DFT-r2SCAN predicts that Na2LaBiS4 (P2/m, monoclinic) has a lattice parameter a of 7.093 Å, a lattice parameter b of 4.138 Å, a length of lattice vector c of 7.155 Å, a density of 4.384 g/cm3, an average nearest-neighbor distance of 2.877 Å and an angle β between the conventional lattice vectors a and c of 109.7 degrees.
DFT-r2SCAN predicts that wurtzite AlAs (P63mc, hexagonal) (-1.2% strain applied along the [0001] axis) has a lattice parameter a of 4.014 Å, a length of lattice vector c of 6.507 Å, a density of 3.728 g/cm3, an average nearest-neighbor distance of 2.450 Å, a shortest As–X distance (X in the first shell) of 2.450 Å and a maximum first-shell As–neighbour separation r_max of 2.453 Å. Experiment gives unstrained AlAs (zincblende, F-43m) a density of 3.7 g/cm³ (298 K).
r²SCAN+rVV10 gives MnS2 (R-3m, rhombohedral) (biaxial ε∥ = +2.4%, (0001) plane) a lattice parameter a of 3.431 Å, a length of lattice vector c of 18.36 Å, a density of 3.169 g/cm3, an average nearest-neighbor distance of 2.358 Å, a shortest S–X distance (X in the first shell) of 2.358 Å and a maximum first-shell S–neighbour separation r_max of 2.358 Å. In experiments on unstrained MnS2 (Pa-3), the density is 3.463 g/cm³ (specific gravity relative to water).
DFT-HSE06 gives CaCl2-type PtO2 a lattice parameter a of 4.531 Å, a lattice parameter b of 4.495 Å, a length of lattice vector c of 3.123 Å, a density of 11.86 g/cm3, an average nearest-neighbor distance of 1.990 Å and a shortest O–X distance (X in the first shell) of 1.990 Å. In experiments on it, a = 4.484, b = 4.539, c = 3.136 Å (experimental value quoted from Range et al. 1987, on the paper's own axes). In experiments on PtO2 (P-3m1), the density is 10.2 g/cm³.
DFT-r2SCAN predicts that InAl3Sb2As2 (Cm) (-1.6% biaxial strain in the (010) plane) has a lattice parameter a of 13.96 Å, a lattice parameter b of 4.299 Å, a length of lattice vector c of 7.247 Å, a density of 4.567 g/cm3, an average nearest-neighbor distance of 2.532 Å and a shortest Sb–X distance (X in the first shell) of 2.577 Å.
DFT-r2SCAN gives TaAsO5 (P4/nmm) (-1.2% uniaxial strain along [110]) a lattice parameter a of 6.691 Å, a length of lattice vector c of 3.977 Å, a density of 6.267 g/cm3 and an avg. transverse strain εT of 0.425 %.
DFT-r2SCAN gives Ga3AlBAs5 (Imm2) a lattice parameter a of 3.863 Å, a lattice parameter b of 3.873 Å, a length of lattice vector c of 27.89 Å, a density of 4.948 g/cm3 and an average nearest-neighbor distance of 2.365 Å.
DFT-PBEsol gives AlIn3Te4 (Pm-3m, cubic) a lattice parameter a of 6.074 Å, a density of 6.533 g/cm3 and an average nearest-neighbor distance of 3.037 Å.
DFT-r2SCAN predicts that Ca2AgIn (P4/mmm, tetragonal) (remark: doubtful: the k-mesh, or the interpolation on it, may be too coarse) has a lattice parameter a of 3.686 Å and a length of lattice vector c of 7.872 Å.
DFT-r2SCAN gives BaSrCu3O5 (Amm2) (-1% biaxial strain in the (001) plane) a lattice parameter a of 3.630 Å, a lattice parameter b of 3.919 Å, a length of lattice vector c of 19.57 Å, a density of 5.913 g/cm3, an average nearest-neighbor distance of 2.055 Å and a shortest O–X distance (X in the first shell) of 1.864 Å.
DFT-r2SCAN predicts that Hg4SSe2Te (I-42m, tetragonal) has a lattice parameter a of 6.221 Å, a length of lattice vector c of 12.40 Å, a density of 7.750 g/cm3 and an average nearest-neighbor distance of 2.636 Å.
DFT-PBEsol predicts that Ti3NbPd2 (P4/mmm, tetragonal) has a lattice parameter a of 3.204 Å, a length of lattice vector c of 9.194 Å, a density of 7.906 g/cm3 and an average nearest-neighbor distance of 2.713 Å.